{"compound": "A15 V3Ge", "method": "DFT-LDA", "spin moment of V [μB]": 0.00}
{"compound": "Ca3Fe2Si3O12", "space_group": "Ia-3d", "method": "AM05", "calculated band gap [eV]": 0.77}
{"compound": "Heusler MnCo2Si", "method": "vdW-DF3-opt2", "lattice constant a [Å]": 5.594, "experiment": "a = 5.64 Å (L2_1 Heusler, powder X-ray diffraction)"}
{"compound": "ThSi2-type BaGe2", "space_group": "I41/amd", "method": "vdW-DF-cx", "energy of formation [eV per atom]": -0.59}
{"compound": "ZnSe", "method": "RPBE", "remark": "without LO-TO splitting", "top optical phonon [cm⁻¹]": 184, "experiment": "highest zone-centre phonon = 205 cm⁻¹ (zinc blende, powder, 300 K, Raman scattering)"}
{"compound": "C14 Fe2Sc", "space_group": "P63/mmc, hexagonal", "method": "revPBE+D3", "net moment [μB per atom]": 0.84, "experiment": "net moment = 0.773 μB/atom (at 4 K, from magnetisation isotherms, on a powder)"}
{"compound": "B2 ZnTm", "method": "LAK", "volume [Å³ per atom]": 22.3, "experiment": "volume = 21.70 Å³/atom (diffraction)"}
{"compound": "tetragonal FeCuSe2", "space_group": "P-42m, tetragonal", "method": "HSEsol", "volume [Å³ per atom]": 21.6, "experiment": "FeCuSe2 (P-42c): volume = 21.12 Å³/atom (diffraction)"}
{"compound": "monoclinic HfB2O5", "space_group": "P21/c, monoclinic", "method": "revPBE+D3", "lattice constant a [Å]": 4.404, "lattice constant b [Å]": 6.938, "lattice constant c [Å]": 8.995, "cell angle β [degrees]": 90.82, "experiment": "a = 4.384, b = 6.905, c = 8.973 Å (X-ray diffraction, on the paper's own axes)"}
{"compound": "Heusler Ni2TiGa", "space_group": "Fm-3m", "method": "r²SCAN", "lattice constant a [Å]": 5.831, "experiment": "a = 5.88 Å (diffraction)"}
{"compound": "chloropyromorphite (Pb5P3O12Cl)", "method": "HSE", "volume [Å³ per atom]": 15.5, "experiment": "volume = 15.14 Å³/atom (diffraction)"}
{"compound": "chalcopyrite GaCuSe2", "method": "r2SCAN-L", "lattice constant a [Å]": 5.635, "lattice constant c [Å]": 11.147, "experiment": "a = 5.618 Å"}